We ran HSE06+BSE on orthorhombic BeZnS2 (Pmc2_1) and found that its refractive index at 589 nm including excitonic effects is 2.552.
We ran r²SCAN on trigonal VSi2C3 (P3m1) and found that its net magnetic moment μ is 0.16 μB per atom.
When monoclinic Pd2AuIn4 (C2/m) (+1.5% shear strain between [010] and [001]) is calculated with HSE, the computed bandgap is 0.00 eV.
We ran mBEEF on tetragonal CoPdPt2Ni4Ge2Si2 (I4mm) and found that its heat of formation is -0.51 eV atom⁻¹.
We ran r²SCAN on trigonal Ga2AlPAs2 (P3m1) (+0.75% biaxial strain in the (0001) plane) and found that its strain energy is 1.314 meV atom⁻¹ and its mean in-plane stress (negative in compression) is 1.344 GPa.
We ran r²SCAN on CsMgZn3As3 (Pmm2) and found that its density ρ is 4.976 g/cm^3, its mean NN distance is 2.688 angstrom, its a-axis lattice constant is 4.198 angstrom, its cell parameter along the b axis is 4.285 angstrom, its unit-cell parameter c is 10.72 angstrom and its mean bond length between the Mg site and its 9 nearest neighbours is 2.860 angstrom.
We ran PET-OMat-S+D3(BJ) (machine-learned potential) on trigonal SnPtS4 (P-3m1) and found that its volume per atom is 19.8 Å3/atom.
We ran r2SCAN+rVV10 on tetragonal CsKSe (P4_2/mmc) (remark: doubtful: it includes the strain energy of another functional's geometry) and found that its heat of formation is -1.24 eV atom⁻¹.
When monoclinic SnGeSi8 (Cm) is calculated with PET-OMat-S (machine-learned potential), the heat of formation is 0.05 eV atom⁻¹.
When hexagonal SiO2 (P6_322) (+1.6% uniaxial strain along [0001]) is calculated with r²SCAN (remark: without LO-TO splitting), the highest-frequency Γ mode without LO–TO splitting is 1232 cm⁻¹. In experiments on unstrained SiO2 (P42/mnm), the highest zone-centre phonon is 966.2 cm⁻¹ (Raman).
When tetragonal Sc2ZrCu3 (P4/mmm) is calculated with r²SCAN, the density ρ is 6.034 g/cm^3, the mean NN distance is 2.803 angstrom, the a-axis lattice constant is 3.215 angstrom, the unit-cell parameter c is 9.900 angstrom and the average Cu-site bond length (first coordination sphere) is 2.956 angstrom.
When zinc-blende SiGe (+3.6% biaxial strain in the (111) plane, other dimensions held) is calculated with WC, the strain energy is 32.80 meV atom⁻¹ and the mean in-plane stress (negative in compression) is 6.301 GPa.